DFT results

## Si₄GeCSn₂ [Cm, no. 8], +0.75% isotropic strain within the (001) plane
MACE-MPA-0 (machine-learned potential) results
atomic volume: 21 A^3/atom

## Ti₃NbC₄ [P-43m, no. 215]
GFN1-xTB (tight binding) results
remark: without LO-TO splitting
top zone-centre optical mode: 646 1/cm

## C49-TiSi₂, under uniaxial strain of -3% in the [010] direction
DFT (PBE) results
atomic volume: 14 A^3/atom
experiment: unstrained TiSi2 (Fddd): volume 14.14 Å³/atom (diffraction)

## CuPt-ordered GaAlAs₂, +2.4% isotropic strain within the (0001) plane
SevenNet-0 (machine-learned potential) results
atomic volume: 24 A^3/atom

## ZrSi₂C₂Sn [Imm2, no. 44]
DFT (PBE) results
mass density: 5.056 g/cc
average distance from each atom to its closest neighbor: 2.089 angstrom
lattice parameter a: 3.088 angstrom
lattice constant b: 3.178 angstrom
c-axis lattice parameter: 19.42 angstrom
avg. NN distance at the Zr site (2 neighbors): 2.834 angstrom

## cubic SrZrO₃, at 7.5 gigapascals
DFT (PBEsol) results
atomic volume: 14 A^3/atom
experiment: SrZrO3 (Pnma) at ambient pressure: volume 13.79 Å³/atom (diffraction)

## Te₂Ta₂Se₉ [Fdd2, no. 43]
DFT (PBEsol) results
mass density: 6.376 g/cc
average distance from each atom to its closest neighbor: 2.508 angstrom
lattice parameter a: 9.187 angstrom
lattice constant b: 34.60 angstrom
c-axis lattice parameter: 8.705 angstrom
average distance from the Se site to the atoms in its nearest-neighbour shell: 2.557 angstrom

## CuAlTi₂O₆ [R3, no. 146], +2.4% isotropic strain within the (0001) plane
GW (G0W0 from PBE) results
calculated lowest direct bandgap: 1.862 eV

## CdHgBe₂S₄ [P3m1, no. 156]
HSE06+D3(BJ) results
calculated E_gap: 2.2 eV

## AlIn₃O₆ [R3, no. 146]
DFT-LDA results
remark: doubtful
reciprocal of the direction-averaged inverse hole effective mass: 2.371 m_0

## CdF2 [Pbcn]
PBE0@PBE results
calculated E_gap: 5.7 eV
experiment: CdF2 (Fm-3m): band gap 8.0 eV (approximate value)

## Y2GeSiO7 [Cm]
SevenNet-0 (machine-learned potential) results
lowest zone-centre optic mode frequency (negative when imaginary): 92.44 1/cm